DFT results

GW (G0W0 from r2SCAN) gives scandium oxysulfide (space group P6₃/mmc, hexagonal) (start: r²SCAN) a calculated band gap Eg of 3.88 eV. HSE06 hybrid DFT predicts that alpha-arsenic triselenide has a calculated band gap Eg of 2.00 eV. In experiments on it, the band gap is 2.1 eV (crystalline). G0W0 with spin-orbit coupling gives Mg₄ZnO₅ (space group I4/m, tetragonal) a calculated band gap Eg of 6.32 eV. GW (G0W0 from HSE06) predicts that Sc3MoN4 (space group P-1) (start: HSE06) has a calculated band gap Eg of 0.51 eV. HSE06 hybrid DFT predicts that AgIn₂AsTe₂ (space group I4̄m2, tetragonal) has a calculated band gap Eg of 0.49 eV. r2SCAN meta-GGA gives cubic nickel disulfide a calculated band gap Eg of 0.55 eV. As measured, NiS2 (Pa-3) has a band gap of 0.3 eV (cubic pyrite, 300 K, optical studies). HSE06 hybrid DFT gives CuNbO₃ (space group C2/m, monoclinic) a calculated band gap Eg of 2.37 eV. Experiment gives it a band gap of 1.89 eV (powder, diffuse reflectance). HSE06 hybrid DFT predicts that Cd₅OSe₄ (space group I4̄m2, tetragonal) has a calculated band gap Eg of 1.24 eV. HSE06 hybrid DFT gives Bi2SnS4 (space group R-3m) a calculated band gap Eg of 1.01 eV. When Bi2SnS4 (hexagonal) is measured, the band gap is 0.54 eV. an optimally tuned hybrid with spin-orbit coupling gives rosiaite (lead metaantimonate) a calculated band gap Eg of 3.87 eV. In the lab, it shows an optical gap of 3.54 eV (taking the edge as indirect, at an unstated temperature, by diffuse reflectance, on a powder). HSE06 hybrid DFT gives Al2(C8H22N2)(PO4)2F2 (space group P-1) a calculated band gap Eg of 7.30 eV. DD-RSH-CAM with spin-orbit coupling gives Cd₄OF₆ (space group P4₂/nmc, tetragonal) a calculated band gap Eg of 6.04 eV. HSE06 hybrid DFT gives Bi₄ZnO₉ (space group P2/c, monoclinic) a calculated band gap Eg of 2.60 eV. an optimally tuned hybrid with spin-orbit coupling gives ZnSc₂O₄ (space group Fd3̄m, cubic) a calculated band gap Eg of 5.70 eV. HSE06 hybrid DFT gives calcium metasilicate (space group C2/c, monoclinic) a calculated band gap Eg of 6.59 eV. HSE06 hybrid DFT gives CuZn₂AlS₄ (space group I4̄, tetragonal) a calculated band gap Eg of 3.05 eV. DD-RSH-CAM with spin-orbit coupling predicts that barium dititanate (space group Pnma, orthorhombic) has a calculated band gap Eg of 6.02 eV. Experiment gives BaTi2O5 (C2) a band gap of 3.4 eV (single crystal, optical absorption edge). HSE06 hybrid DFT gives TlGaSi₂O₆ (space group I4₁/a, tetragonal) a calculated band gap Eg of 5.81 eV. HSE06 hybrid DFT gives gadolinium niobate (space group C2/c, monoclinic) a calculated band gap Eg of 5.24 eV. Measurements on it find a band gap of 4.93 eV (monoclinic fergusonite, powder, UV-vis diffuse reflectance). r2SCANh gives CdBeSe2 (space group Pna21) a calculated band gap Eg of 2.95 eV. r2SCAN meta-GGA predicts that MnP-type rhodium silicide has a calculated band gap Eg of 0.00 eV. r2SCAN meta-GGA gives Zr₈C₃N₂ (space group R3̄m, rhombohedral) a calculated band gap Eg of 0.00 eV. DD-RSH-CAM with spin-orbit coupling predicts that Cu3TaSe2S2 (space group Cmm2) has a calculated band gap Eg of 3.08 eV. HSE06 hybrid DFT gives Sc₃SbO₇ (space group Cmcm, orthorhombic) a calculated band gap Eg of 5.23 eV. HSE06 hybrid DFT predicts that MgAl₂SiN₄ (space group Pmn2₁, orthorhombic) has a calculated band gap Eg of 5.66 eV. HSE06 hybrid DFT predicts that Ba₂Ru₇O₁₈ (space group P1̄, triclinic) has a calculated band gap Eg of 1.14 eV. r2SCAN meta-GGA gives MnPd₁₂Bi₃ (space group Im3̄m, cubic) a calculated band gap Eg of 0.00 eV. r2SCAN+rVV10 predicts that Ca₄Te₃S (space group R3m, rhombohedral) has a calculated band gap Eg of 2.95 eV. DD-RSH-CAM with spin-orbit coupling predicts that CdGaON (space group Pmn2₁, orthorhombic) has a calculated band gap Eg of 2.11 eV. HSE06 hybrid DFT gives Nd₂EuS₄ (space group I4̄2d, tetragonal) (remark: 4f levels left out) a calculated band gap Eg of 1.59 eV. HSE06 hybrid DFT predicts that CaAl2O4 (space group P21) has a calculated band gap Eg of 6.01 eV. r2SCAN meta-GGA gives YCu₄Be (space group P6̄m2, hexagonal) a calculated band gap Eg of 0.00 eV.